Formula & Space group & System & Method & Remark & Result & measured \\
\hline
SrPd$_{2}$Ge$_{2}$ & I4/mmm & neutral Ge vacancy defect, 25-atom simulation cell & DFT-PBE & - & average outward breathing displacement of the defect's nearest neighbours 0.274 Å; maximum host-atom displacement 0.333 Å & - \\
hexagonal Li$_{3}$P & - & Se-on-P substitution, 1 out of 6 & PBE+D3(BJ) & doubtful: it includes the strain energy of another functional's geometry & substitutional energy -0.28 eV & - \\
wurtzite ZnTe & - & (10$\bar{1}$0) face, 14.8 Å thick layer & DFT-PBEsol & - & computed E$_{g}$^dir 1.570 eV & ZnTe (P63mc): band gap 2.3 eV (nanostructure, micro-photoluminescence of single nanowires at room temperature) \\
CaCu5 & P6/mmm & Ta substituting for Ca, 25% Ta & revTPSS & - & DOS near E$_{F}$ (about ±0.4 eV) 0.511 states/eV per atom & - \\
Ta$_{4}$InTe$_{4}$Se$_{4}$ & F$\bar{4}$3m & (001) face, 16.8 Å thick layer & DFT-PBE & - & DOS near E$_{F}$ (about ±0.2 eV) 0.464 states/eV per atom & - \\
Ni$_{2}$Cu$_{3}$ & Immm & - & EAM (force field) & - & minimum optical phonon frequency ω$_{min}$ at the Γ point (imaginary modes negative) 92.94 1/cm & - \\
Pb2Sn2Te3Se & I4/mmm & - & DFT-PBEsol & - & ρ$_{calc}$ 7.401 g cm⁻³; average distance from each atom to its closest neighbor 3.095 Å; lattice parameter a 6.308 Å; cell length c 12.56 Å; mean interatomic distance between tellurium and its 6 nearest neighbouring atoms 3.164 Å; mean interatomic distance between selenium and its 6 nearest neighbouring atoms 3.108 Å & - \\
CdTeMoO$_{6}$ & P$\bar{4}$2$_{1}$m & 2D form, 2-layer slab & PET-OMat-S+D3(BJ) (machine-learned potential) & - & cleavage energy 0.54 J/m2 & - \\
BaHfS3 & P3m1 & (11-20) surface, 4.4 Å film & PET-OMat-S (machine-learned potential) & - & γ$_{surf}$ 0.05 J/m2 & - \\
GaS & - & I substituting for S in a sheet, 1 in 18 & HSE06+D3(BJ) & doubtful & net spin magnetic moment per cell 1 μ_B & - \\
FeSi-type MnSi & - & neutral antisite Si on the Mn sublattice, 32-atom simulation cell & DFT (r2SCAN) & - & average outward breathing displacement of the defect's nearest neighbours 0.023 Å; maximum host-atom displacement 0.162 Å & - \\
Zn$_{3}$GeO$_{4}$ & R3m & neutral Zn vacancy defect (3-fold site), supercell size: 32 atoms, reference: pure elements & rev-vdW-DF2 & - & E$_{f}$ 0.77 eV & - \\
LiF & I4/mmm & neutral F vacancy defect, +0.5% biaxial strain in the (001) plane, 32-atom supercell & DFT-PBE & - & computed largest gap near E$_{F}$ 5.792 eV; computed energy separation between the highest filled and lowest empty states 1.416 eV & undoped LiF (Fm-3m): band gap 14.2 eV \\
HfTaN2 & P-6m2 & (11-20) surface, 6.0 Å film & DFT (LDA) & - & average distance from each atom to its closest neighbor 2.072 Å; geometric slab thickness excluding atomic radii 4.464 Å; closest atom–atom distance 1.988 Å & - \\
Ta2O5 & Cmmm & (010) surface, 13.0 Å film & HSE06@PBE & - & ionisation energy 6.82 eV & - \\
ZrSiC$_{2}$ & P3m1 & (11$\bar{2}$0) face, 8.3 Å thick layer & DFT-PBEsol & - & average distance from each atom to its closest neighbor 1.965 Å; geometric slab thickness excluding atomic radii 6.634 Å; closest atom–atom distance 1.772 Å & - \\
Sc$_{4}$AlN$_{5}$ & C2/m & (100) face, 13.6 Å thick layer & DFT-PBE & - & WF 3.24 eV & - \\
SrCa$_{2}$PbO & P4/mmm & - & WC & doubtful: the cell and its end members may not have kept one structure & alloy formation enthalpy from the Pm$\bar{3}$m parent compounds Sr$_{3}$PbO and Ca$_{3}$PbO 20.58 meV per atom & - \\
Ba$_{3}$ZnP$_{2}$S & P4/mmm & (110) face, 9.9 Å thick layer & DFT-PBEsol & - & ionisation energy 2.80 eV & - \\
AuCuSn$_{2}$ & P$\bar{3}$m1 & (11$\bar{2}$0) face, 4.3 Å thick layer & DFT-PBE & - & γ$_{surf}$ 0.62 J/m2 & - \\
nantokite (CuCl) & - & (110) face, 9.4 Å thick layer & r2SCAN+D3(BJ) & - & ionisation energy 5.35 eV & - \\
GeSb$_{2}$Te$_{4}$ & R$\bar{3}$m & Ga-on-Ge substitution, 1 out of 4 & DFT (LDA) & - & DOS near E$_{F}$ (about ±0.4 eV) 0.465 states/eV per atom & - \\
CaPbZrTiO$_{6}$ & Pm & - & DFT-PBEsol & - & mean high-frequency relative permittivity 5.475 & - \\
SrPb3S2Se2 & R-3m & Ba substituting for Sr, 1 in 4 & DFT (r2SCAN) & doubtful: it includes the strain energy of another functional's geometry & substitutional energy 0.26 eV & - \\